Calculated properties

Task: estimate the PBE+U result for Cs4K2Co2O5 (No. 12).
Answer: largest atomic spin magnetic moment 2.520 μ_B

Q: What does r²SCAN give for 4H-Ge (P63/mmc)?
A: The wavenumber of the lowest-lying optical phonon at the Brillouin zone centre (negative if imaginary) is 51.53 cm⁻¹.

Task: estimate the PET-OMat-S (machine-learned potential) result for NbRu (P4/mmm) (at 3 GPa).
Answer: atomic volume 16 Å³ per atom
Measurements on NbRu (P4/mmm) at ambient pressure find a volume of 15.88 Å³/atom (diffraction).

Q: What does GGA-PBE give for Ba3ZrTiSnO9 (No. 38)?
A: The hole conductivity effective mass (directional harmonic mean) is 1.357 mₑ.

Q: What does PET-OMat-S (machine-learned potential) give for ordered ZnS0.5Se0.5 (No. 156) (+1.5% [11-20] uniaxial strain)?
A: The atomic volume is 22 Å³ per atom.

Q: What does PET-OMAD-S (machine-learned potential) give for BeCd3S2Se2 (No. 156) (under biaxial strain of +1% in the (11-20) plane)?
A: The atomic volume is 24 Å³ per atom.

Task: estimate the SCAN result for tetragonal perovskite lead titanate (+1.6% [001] uniaxial strain) (remark: doubtful: it relaxed to a cell whose proportions differ from the given one's by over 8%; without LO-TO splitting).
Answer: highest optical phonon frequency at Γ 701 cm⁻¹
Experiment gives unstrained PbTiO3 (tetragonal, P4mm) a highest zone-centre phonon of 794 cm⁻¹ (single crystal, A1(LO3) mode, Raman).

Task: estimate the RPBE+U result for La2FeAlO6 (No. 123) (at 3 GPa).
Answer: mean density of states in a window of roughly ±0.2 eV centred on E_F 0.026 states/eV per atom, spin polarisation of the electronic states near the Fermi level -2.79 % and largest atomic spin magnetic moment 4.341 μ_B

Task: estimate the PET-OMAD-S+D3(BJ) (machine-learned potential) result for ordered AlSe0.75S0.25 (No. 156) (under biaxial strain of -0.5% in the (0001) plane) (remark: without LO-TO splitting).
Answer: highest optical phonon frequency at Γ 474 cm⁻¹

Q: What does rev-vdW-DF2 give for K2TiAs2 (No. 72)?
A: The calculated energy band gap is 0.3 eV.

Task: estimate the GGA-PBEsol result for In3GaAl2Sb6 (P-4m2) (-1% biaxial strain in the (001) plane).
Answer: wavenumber of the lowest-lying optical phonon at the Brillouin zone centre (negative if imaginary) 32.14 cm⁻¹

Q: What does PET-OMAD-S+D3(BJ) (machine-learned potential) give for In3P2Sb (P3m1)?
A: The bulk modulus B is 60 GPa.

Task: estimate the GGA-PBE result for Na3ScCl6 (No. 14) (under biaxial strain of -0.8% in the (001) plane).
Answer: wavenumber of the lowest-lying optical phonon at the Brillouin zone centre (negative if imaginary) 32.55 cm⁻¹ and mean high-frequency relative permittivity 2.877

Task: estimate the r²SCAN result for LiV2O4 (Fd-3m) (+0.75% biaxial strain in the (001) plane).
Answer: mean density of states in a window of roughly ±0.4 eV centred on E_F 0.342 states/eV per atom, spin polarisation of the electronic states near the Fermi level 94.17 %, largest atomic spin magnetic moment 1.430 μ_B, elastic strain energy 0.566 meV atom⁻¹ and average in-plane stress (σ_xx + σ_yy)/2 (tensile > 0) 1.567 GPa

Q: What does MACE-MPA-0 (machine-learned potential) give for RuCoSi2 (P4/mmm)?
A: The atomic volume is 12 Å³ per atom.

Q: What does SCAN give for γ′-Fe4C?
A: The mean density of states in a window of roughly ±0.2 eV centred on E_F is 0.647 states/eV per atom, the spin polarisation of the electronic states near the Fermi level is -58.38 % and the largest atomic spin magnetic moment is 3.099 μ_B.

Q: What does RPBE give for iron selenide (FeSe) (No. 186) (remark: not the ground state)?
A: The mean density of states in a window of roughly ±0.2 eV centred on E_F is 1.841 states/eV per atom, the spin polarisation of the electronic states near the Fermi level is -76.41 % and the largest atomic spin magnetic moment is 3.157 μ_B.

Task: estimate the DFT-LDA result for barium monoferrite (BaFe2S4) (-2% [100] uniaxial strain).
Answer: largest atomic spin magnetic moment 2.532 μ_B

Q: What does DFT-LDA give for GeVCSn (No. 160) (at 8 GPa)?
A: The atomic volume is 16 Å³ per atom.

Q: What does PET-OMAD-S (machine-learned potential) give for bismuth nickelate (BiNiO3) (No. 161) (under biaxial strain of +0.5% in the (0001) plane)?
A: The atomic volume is 11 Å³ per atom.

Task: estimate the GGA-PBEsol result for Zn4Si3GeN8 (No. 1).
Answer: electron effective mass m* 0.30 mₑ

Q: What does r²SCAN give for Li2F (No. 164)?
A: The atomic volume is 12 Å³ per atom.

Q: What does SevenNet-l3i5 (machine-learned potential) give for HfVN2 (Pmmn) (Pmm2 order with 50% unlike pairs)?
A: The ΔE relative to the P-6m2 configuration is 19.44 meV atom⁻¹.

Q: What does DFT-LDA give for Ge2Sc2Se5 (No. 164)?
A: The hole conductivity effective mass (directional harmonic mean) is 0.653 mₑ.